| Formula | Space group | System | Method | Remark | Resistivity at 300 K [μΩ cm] | experiment |
|---|---|---|---|---|---|---|
| AuGa2 | Fm-3m | +3% uniaxial strain along [001], other dimensions held | PBEsol | - | 10.2 | unstrained AuGa2 (Fm-3m): resistivity = 12.9 μΩ cm (293 K, quoted from Jan and Pearson) |
| beryllium (Be) | #194 | +1.2% uniaxial strain along [0001] | PBEsol | doubtful | 3.6 | unstrained Be (P63/mmc): resistivity = 4 μΩ cm (298 K, conductivity) |
| Al3CuNi | #156 | - | PBEsol | - | 4.9 | - |
| Ti3HfN4 | #187 | - | PBEsol | - | 18.7 | - |
| rocksalt scandium monosulphide | - | +1.6% uniaxial strain along [001] | r2SCAN | - | 40.6 | unstrained ScS (Fm-3m): resistivity = 20 μΩ cm (300 K) |
| L12 Rh3Nb | - | - | r2SCAN | - | 8.6 | - |
| Ta3W | #123 | on the lattice of WMo3 | PBEsol | - | 6.8 | - |
| rocksalt zirconium(IV) carbide | - | +3.38% shear strain between [110] and [001] | r2SCAN | - | 17.9 | unstrained ZrC (Fm-3m): resistivity = 42 μΩ cm (298 K) |
| CsCl-type CaPd | - | - | r2SCAN | - | 7.3 | - |
| alpha-titanium | - | -3.6% biaxial strain in the (0001) plane, other dimensions held | r2SCAN | - | 39.7 | unstrained Ti (α, hcp, P63/mmc): resistivity = 42 μΩ cm (293 K) |
| Cu | Fm-3m | +2.25% biaxial strain in the (001) plane, other dimensions held | PBEsol | - | 1.9 | unstrained Cu (Fm-3m): resistivity = 1.75 μΩ cm (not hard-drawn) |
| Pt | Fm-3m | at 20 GPa | PBEsol | - | 5.9 | Pt (Fm-3m) at ambient pressure: resistivity = 10 μΩ cm (293 K, wire) |
| B1 tantalum(IV) carbide | - | at 10 GPa | r2SCAN | - | 16.5 | TaC (NaCl type, Fm-3m) at ambient pressure: resistivity = 30 μΩ cm |
| rocksalt scandium monoarsenide | #225 | at 4 GPa | r2SCAN | - | 14.4 | ScAs (Fm-3m) at ambient pressure: resistivity = 219 μΩ cm (powder, 300 K, four-lead) |
| Cu3Au-type Ir3Hf | - | +2.4% biaxial strain in the (001) plane, other dimensions held | PBEsol | - | 12.9 | - |
| Li3Ga2 | R-3m | +1.8% shear strain between [0001] and [11-20] | PBEsol | - | 11.6 | - |
| Zr2Ag | I4/mmm | - | PBEsol | - | 27.0 | - |
| Nb3Al5 | P4/mmm | - | PBEsol | - | 47.2 | - |
| Co6WTa | #187 | - | PBEsol | - | 14.8 | - |
| Pt2GeSi | #123 | on the lattice of Ru2GeSi | r2SCAN | - | 12.2 | - |
| InTi2C MAX phase | - | +2% biaxial strain in the (0001) plane | PBEsol | - | 12.5 | unstrained InTi2C (P63/mmc): resistivity = 20 μΩ cm (300 K) |
| rocksalt zirconium(III) nitride | - | - | r2SCAN | - | 14.7 | resistivity = 20 μΩ cm (cubic, 293 K) |
| Mo2Ta | #164 | - | PBEsol | - | 4.4 | - |
| Nb2CN | #187 | - | PBEsol | - | 32.6 | - |
| ZrGa3 | I4/mmm | - | PBEsol | - | 13.1 | - |
| CuZn | #194 | - | r2SCAN | - | 3.9 | CuZn (Pm-3m): resistivity = 5 μΩ cm |
| TaZrC2 | #123 | 1 + 1 superlattice | r2SCAN | - | 20.3 | - |
| L12 Ni3Ge | - | - | PBEsol | doubtful | 36.7 | - |
| TaAs | P-6m2 | - | r2SCAN | doubtful | 23.8 | TaAs (I41md): resistivity = 35 μΩ cm (single crystal, 300 K) |
| rutile iridium(IV) oxide | - | -1.2% biaxial strain in the (001) plane | PBEsol | - | 7.5 | unstrained IrO2 (P42/mnm): resistivity = 50 μΩ cm (300 K) |
| Ga3Ni2 | #164 | +2% biaxial strain in the (0001) plane | PBEsol | - | 8.4 | - |
| Hf2CN | #187 | - | PBEsol | - | 24.4 | - |